* orthorhombic Sn2Cd2Se3Te (Pmmm, no. 47): PET-OMat-S (machine-learned potential) shear modulus (Hill average) 23.18 GPa, Young's modulus (Hill average) 59.87 GPa
* CdI2-type HfS2: PBE+D3(BJ) shear modulus (Hill average) 29.03 GPa, Young's modulus (Hill average) 70.22 GPa, elastic constant C11 147.1 GPa, elastic constant C12 27.27 GPa, elastic constant C13 8.42 GPa
* monoclinic W3TiSi5 (Cm, no. 8): SevenNet-l3i5 (machine-learned potential) shear modulus (Hill average) 70.37 GPa, Young's modulus (Hill average) 189.7 GPa, Poisson's ratio (Hill average) 0.348, longitudinal speed of sound in a polycrystal 5.583 km/s, transverse speed of sound in a polycrystal 2.697 km/s, elastic Debye temperature 373.5 K
* stishovite (SiO2) (P4_2/mnm, no. 136): PET-OMAD-S (machine-learned potential) shear modulus (Hill average) 202.7 GPa, Young's modulus (Hill average) 490.3 GPa, elastic constant C11 399.6 GPa, elastic constant C12 192.4 GPa, elastic constant C13 179.9 GPa, elastic constant C33 686.9 GPa; vs measured: shear modulus 220 GPa (stishovite), Young's modulus 536.16 GPa (stishovite, 298 K, isotropic aggregate average from single-crystal elastic constants), C11 453 GPa (stishovite (rutile structure), 298 K), C12 211 GPa (stishovite (rutile structure), 298 K), C13 203 GPa (stishovite (rutile structure), 298 K), C33 776 GPa (stishovite (rutile structure), 298 K)
* orthorhombic ScTaGa2As2 (F222, no. 22): SevenNet-l3i5 (machine-learned potential) shear modulus (Hill average) 42.26 GPa, Young's modulus (Hill average) 113.7 GPa
* tetragonal KAgTe (P4/nmm, no. 129): PET-MAD-S 1.6+D3(BJ) (machine-learned potential) shear modulus (Hill average) 13.08 GPa, Young's modulus (Hill average) 34.10 GPa, elastic constant C11 54.37 GPa, elastic constant C12 10.08 GPa, elastic constant C13 21.76 GPa, elastic constant C33 44.16 GPa
* SC16 GaAs: GFN1-xTB (tight binding) shear modulus (Hill average) 32.28 GPa, Young's modulus (Hill average) 80.61 GPa, elastic constant C11 98.29 GPa, elastic constant C12 30.95 GPa, elastic constant C44 31.39 GPa, Poisson's ratio (Hill average) 0.248; vs measured: GaAs (F-43m): shear modulus 46.6 GPa, Young's modulus 116 GPa, Poisson's ratio 0.24
* orthorhombic AgAlSeS (I2_12_12_1, no. 24): MACE-MPA-0 (machine-learned potential) shear modulus (Hill average) 16.02 GPa, Young's modulus (Hill average) 43.63 GPa, Poisson's ratio (Hill average) 0.362, longitudinal speed of sound in a polycrystal 4.130 km/s, transverse speed of sound in a polycrystal 1.921 km/s, elastic Debye temperature 224.8 K
* hexagonal NiSi (P6_3/mmc, no. 194), starting model isostructural with NiAs: GFN1-xTB (tight binding) shear modulus (Hill average) 23.18 GPa, Young's modulus (Hill average) 64.05 GPa, Poisson's ratio (Hill average) 0.382; vs measured: NiSi (Pnma): Young's modulus 132 GPa (average for polycrystalline thin film)
* hexagonal SiSn (P-6m2, no. 187): PBEsol shear modulus (Hill average) 37.48 GPa, Young's modulus (Hill average) 93.58 GPa, elastic constant C11 120.2 GPa, elastic constant C12 38.31 GPa, elastic constant C13 25.40 GPa, elastic constant C33 139.7 GPa
* monoclinic Pb4SSeTe2 (P2/m, no. 10): PBE shear modulus (Hill average) 25.57 GPa, Young's modulus (Hill average) 64.13 GPa, Poisson's ratio (Hill average) 0.254, longitudinal speed of sound in a polycrystal 3.155 km/s, transverse speed of sound in a polycrystal 1.812 km/s
* tetragonal Ru4HfTiSi4 (P4/mmm, no. 123): PET-OMat-S (machine-learned potential) shear modulus (Hill average) 58.81 GPa, Young's modulus (Hill average) 159.7 GPa, elastic constant C11 271.0 GPa, elastic constant C12 140.1 GPa, elastic constant C13 144.9 GPa, elastic constant C33 287.8 GPa
* Sr2HfSnO6 (P4/m): SevenNet-0 (machine-learned potential) shear modulus (Hill average) 84.89 GPa, Young's modulus (Hill average) 213.4 GPa, elastic constant C11 230.7 GPa, elastic constant C12 89.43 GPa, elastic constant C13 94.74 GPa, elastic constant C33 308.7 GPa
* γ-Ge3N4: SevenNet-l3i5 (machine-learned potential) shear modulus (Hill average) 136.9 GPa, Young's modulus (Hill average) 339.4 GPa, energy relative to the P63/m structure 114.2 meV/atom; vs measured: shear modulus 188 GPa (laser ultrasonics)
* monoclinic Ni2GeSi (Cm, no. 8): PET-OMat-S (machine-learned potential) shear modulus (Hill average) 55.45 GPa, Young's modulus (Hill average) 147.8 GPa
* tetragonal Sr2TiNbO6 (P4/mmm, no. 123): MACE-MPA-0 (machine-learned potential) shear modulus (Hill average) 90.17 GPa, Young's modulus (Hill average) 230.5 GPa, elastic constant C11 331.1 GPa, elastic constant C12 92.76 GPa, elastic constant C13 97.53 GPa, elastic constant C33 318.7 GPa
* orthorhombic ZnFeO2 (Pmmm, no. 47): PET-OMat-S (machine-learned potential) (remark: doubtful) shear modulus (Hill average) 46.73 GPa, Young's modulus (Hill average) 126.8 GPa, highest zone-centre vibration of the computed cell 482.2 cm⁻¹, Poisson's ratio (Hill average) 0.357, longitudinal speed of sound in a polycrystal 5.874 km/s, transverse speed of sound in a polycrystal 2.771 km/s
* rhombohedral In6GaSb7 (R3m, no. 160): PET-OMAD-S (machine-learned potential) shear modulus (Hill average) 21.38 GPa, Young's modulus (Hill average) 55.05 GPa, elastic constant C11 75.34 GPa, elastic constant C12 27.42 GPa, elastic constant C13 25.65 GPa, elastic constant C33 80.47 GPa
* trigonal InGaAlP3 (P3m1, no. 156): GFN1-xTB (tight binding) shear modulus (Hill average) 32.92 GPa, Young's modulus (Hill average) 85.50 GPa, elastic constant C11 118.1 GPa, elastic constant C12 47.53 GPa, elastic constant C13 42.84 GPa, elastic constant C33 134.4 GPa
* CdZn2S3 (P3m1), on the lattice of CdZn2Se3: SevenNet-l3i5 (machine-learned potential) shear modulus (Hill average) 21.16 GPa, Young's modulus (Hill average) 50.92 GPa, elastic constant C11 56.35 GPa, elastic constant C12 15.26 GPa, elastic constant C13 10.67 GPa, elastic constant C33 71.88 GPa
* zincblende TiC (F-43m, no. 216): PBEsol shear modulus (Hill average) 33.90 GPa, Young's modulus (Hill average) 95.48 GPa, elastic constant C11 194.5 GPa, elastic constant C12 162.8 GPa, elastic constant C44 56.07 GPa; vs measured: TiC (Fm-3m): shear modulus 186 GPa (single crystal, 298 K, carbon-deficient, C/Ti 0.91), Young's modulus 450 GPa (refractory fibre)
* YTlO3 (R32): SevenNet-0 (machine-learned potential) shear modulus (Hill average) 36.87 GPa, Young's modulus (Hill average) 100.2 GPa, elastic constant C11 192.8 GPa, elastic constant C12 114.3 GPa, elastic constant C13 86.05 GPa, elastic constant C33 136.2 GPa
* tetragonal NbP (I4_1md, no. 109): PBEsol shear modulus (Hill average) 110.6 GPa, Young's modulus (Hill average) 280.6 GPa, elastic constant C11 347.6 GPa, elastic constant C12 173.7 GPa, elastic constant C13 130.7 GPa, elastic constant C33 278.1 GPa; vs measured: C11 350 GPa (tetragonal non-centrosymmetric, single crystal, 77 K, ultrasound pulse-echo), C33 270 GPa (tetragonal non-centrosymmetric, single crystal, 77 K, ultrasound pulse-echo)
* CsCl-type TlBr: PET-MAD-S 1.6 (machine-learned potential) shear modulus (Hill average) 8.02 GPa, Young's modulus (Hill average) 21.29 GPa, elastic constant C11 38.10 GPa, elastic constant C12 11.68 GPa, elastic constant C44 5.68 GPa, Poisson's ratio (Hill average) 0.327; vs measured: shear modulus 8.96 GPa (CsCl type, single crystal, 298 K, Hill average of single-crystal constants, ultrasonic pulse), Young's modulus 23 GPa, C11 37.8 GPa (cubic, single crystal, 293 K), C12 14.58 GPa (cubic, single crystal, 298 K), C44 7.56 GPa (cubic, single crystal, 293 K), Poisson's ratio 0.32
* CaHfCd2Sn4 (P4/mmm): rev-vdW-DF2 shear modulus (Hill average) 14.94 GPa, Young's modulus (Hill average) 40.88 GPa, elastic constant C11 68.13 GPa, elastic constant C12 51.32 GPa, elastic constant C13 37.17 GPa, elastic constant C33 79.08 GPa
* tetragonal In2AlAs3 (I-4m2, no. 119): MACE-MPA-0 (machine-learned potential) shear modulus (Hill average) 23.97 GPa, Young's modulus (Hill average) 63.29 GPa, elastic constant C11 101.0 GPa, elastic constant C12 26.56 GPa, elastic constant C13 50.31 GPa, elastic constant C33 72.01 GPa
* orthorhombic In5P4As (Imm2, no. 44): PET-OMat-S+D3(BJ) (machine-learned potential) shear modulus (Hill average) 29.48 GPa, Young's modulus (Hill average) 76.30 GPa
* BaAl2TiO6 (P4/mmm): MACE-MPA-0 (machine-learned potential) shear modulus (Hill average) 81.10 GPa, Young's modulus (Hill average) 210.1 GPa, elastic constant C11 279.5 GPa, elastic constant C12 154.1 GPa, elastic constant C13 96.04 GPa, elastic constant C33 292.2 GPa
* cubic ReSTe (F-43m, no. 216): r2SCAN shear modulus (Hill average) 48.08 GPa, Young's modulus (Hill average) 120.3 GPa, elastic constant C11 134.8 GPa, elastic constant C12 53.17 GPa, elastic constant C44 53.64 GPa
* tetragonal LiMg (P4/mmm, no. 123): PET-MAD-S 1.6 (machine-learned potential) (remark: doubtful) shear modulus (Hill average) 15.14 GPa, Young's modulus (Hill average) 38.16 GPa, Poisson's ratio (Hill average) 0.260, longitudinal speed of sound in a polycrystal 6.027 km/s, transverse speed of sound in a polycrystal 3.432 km/s, elastic Debye temperature 417.2 K
* tetragonal TiMoC2 (P4/mmm, no. 123): PET-OMAD-S (machine-learned potential) shear modulus (Hill average) 152.2 GPa, Young's modulus (Hill average) 386.2 GPa, elastic constant C11 481.4 GPa, elastic constant C12 220.6 GPa, elastic constant C13 128.5 GPa, elastic constant C33 585.6 GPa
* ScAlO3 (R32): SevenNet-0 (machine-learned potential) shear modulus (Hill average) 96.80 GPa, Young's modulus (Hill average) 249.3 GPa, elastic constant C11 345.8 GPa, elastic constant C12 149.8 GPa, elastic constant C13 120.7 GPa, elastic constant C33 296.6 GPa; vs measured: ScAlO3 (perovskite, Pnma): shear modulus 140 GPa (isotropic aggregate)